[r2SCAN+D3(BJ)] Ga2TeSe2 in Cm: density = 5.190 g/cm³, mean distance to the nearest neighbour = 2.459 Å, lattice constant a = 13.80 Å, lattice constant b = 3.803 Å, lattice constant c = 10.47 Å, β of the conventional cell = 98.13 °
[HSE06 hybrid DFT] SiP in P-3m1: computed band gap = 1.10 eV; vs expt.: SiP (Cmc21): band gap = 1.71 eV